defect chalcopyrite CdGa2Se4 (I-4), -0.75% biaxial strain in the (110) plane by DFT-PBE => volume 26.7 Å³ per atom [experiment: unstrained CdGa2Se4 (I-4): volume 25.28 Å³/atom (diffraction)]
trigonal Cu$_{2}$ZrSb$_{2}$ (#164) by DFT-PBEsol => volume 20.0 Å³ per atom
cubic Rh$_{3}$O$_{4}$ (#227) by DFT-PBEsol => volume 11.4 Å³ per atom
Fe8Cu2Zn3B4 (Cmmm) by DFT-PBE => volume 10.3 Å³ per atom
trigonal TaSiC$_{2}$ (#156), under biaxial strain of +1.5% in the (0001) plane by DFT-PBE => volume 12.6 Å³ per atom
orthorhombic Si$_{2}$GeO$_{6}$ (#21), under biaxial strain of +3% in the (100) plane by DFT-PBEsol => volume 15.3 Å³ per atom
wurtzite InSb (P63mc) by MACE-MPA-0+D3(BJ) (machine-learned potential) => volume 34.7 Å³ per atom [experiment: InSb (F-43m): volume 33.98 Å³/atom (diffraction)]
trigonal CoPdCu (#164), under biaxial strain of +1.5% in the (0001) plane by DFT-PBEsol => volume 12.6 Å³ per atom
SnSi4 (R3m), +1.5% biaxial strain in the (0001) plane by GFN1-xTB (tight binding) => volume 24.2 Å³ per atom
Fe7CoNi6 (P4/mmm), +2.4% uniaxial strain along [001] by MEAM (force field) => volume 11.6 Å³ per atom
In3AlN4 (Cm), -1.5% biaxial strain in the (001) plane by TPSS => volume 14.2 Å³ per atom
monoclinic Na$_{2}$H$_{2}$OSe (#6), under an applied pressure of 4 GPa by PET-MAD-S 1.6 (machine-learned potential) (remark: doubtful: it relaxed to a cell whose proportions differ from the given one's by over 8%) => volume 13.7 Å³ per atom
monoclinic InScN$_{2}$ (#12) by PET-MAD-S 1.6+D3(BJ) (machine-learned potential) => volume 11.8 Å³ per atom
cubic rubidium hexafluorosilicate by DFT-PBE => volume 17.9 Å³ per atom
ZnSnO3 (C2/m), at 1.5 GPa by PET-MAD-S 1.6 (machine-learned potential) => volume 12.1 Å³ per atom
cubic nickel (#229) by DFT (LDA) => volume 10.2 Å³ per atom [experiment: Ni (Fm-3m): volume 10.94 Å³/atom (diffraction)]
copper by DFT-r2SCAN => volume 11.5 Å³ per atom [experiment: volume 11.60 Å³/atom (diffraction)]
monoclinic PtPd$_{2}$NiGe$_{4}$ (#6), under biaxial strain of -1.5% in the (001) plane by AM05 => volume 15.2 Å³ per atom
orthorhombic TaNb$_{2}$CN$_{2}$ (#71) by MACE-MPA-0 (machine-learned potential) => volume 11.1 Å³ per atom
trigonal HfRuN$_{2}$ (#164) by DFT-r2SCAN => volume 11.0 Å³ per atom
tetragonal CsMn$_{2}$P$_{2}$ (#139) by MACE-MPA-0 (machine-learned potential) => volume 21.5 Å³ per atom [experiment: volume 23.87 Å³/atom (diffraction)]
monoclinic PbCdSe$_{2}$ (#8) by DFT (LDA) => volume 24.9 Å³ per atom
orthorhombic PtAl$_{7}$ (#65) by EAM (force field) => volume 15.8 Å³ per atom
tetragonal LaAlSi (#109) by DFT (LDA) => volume 21.8 Å³ per atom